First-principles data

Compound  Space group  System  Method  Result  lab value
Ge2O6Ti  C2, No. 5  (001) surface, 5.8 Å thick film  GGA-PBEsol  calculated band gap 2.38 eV  -
HfS2Se2Sn  -  neutral hafnium vacancy in a sheet, supercell of 36 atoms  GGA-PBEsol  work function 5.91 eV  -
orthorhombic InO4V  -  -  GGA-PBE  lattice constant a 5.799 Å; lattice constant b 8.703 Å; lattice constant c 6.747 Å  a = 5.758, b = 8.53, c = 6.587 Å (powder X-ray diffraction, on the paper's own axes)
In5As3Sb2  I-4m2  (100) surface, 6.7 Å film  GGA-PBEsol  ionization potential 4.61 eV  -
zinc blende GaN  -  (110) surface, 11.1 Å thick film  GGA-PBEsol  electron affinity 4.26 eV  GaN (wurtzite, P63mc): electron affinity = 4.1 eV (298 K)
ordered AlP0.5Sb0.5  R3m, No. 160  (11-20) surface, 12.4 Å thick film  PBE0@PBE  ionization potential 5.56 eV  -
half-Heusler GeHfPt  -  (110) surface, 10.8 Å thick film  HSE  electron affinity 4.13 eV  -
ordered HgSe0.5Te0.5  R3m, No. 160  -  HSE03  calculated band gap 0.00 eV  -
ordered Cd0.5Zn0.5Te  P3m1, No. 156  (11-20) surface, 6.6 Å thick film  HSE06@PBE  calculated smallest direct gap 2.667 eV  -
Zr10CuAuSn6  P-31m  -  PET-OMat-S (machine-learned potential)  shear modulus (Hill average) 60.86 GPa; Young's modulus (Hill average) 153.5 GPa; highest zone-centre vibration of the computed cell 228.5 cm⁻¹; energy of mixing from Zr5CuSn3 and Zr5AuSn3 in the P63/mcm structure -1.679 meV/atom; Poisson's ratio (Hill average) 0.261; longitudinal speed of sound in a polycrystal 4.843 km/s  -
MoReSe4  Cm, No. 8  two-dimensional (2D) nanosheet, 3-layer-thick film  PBE+D3(BJ)  work function 4.20 eV  -
chalcopyrite AgGaS2  I-42d  neutral Ag-on-Ga antisite, 32-atom cell  r²SCAN  mean outward shift of the defect site's first shell of neighbours 0.161 Å; largest shift of a host atom 0.162 Å  -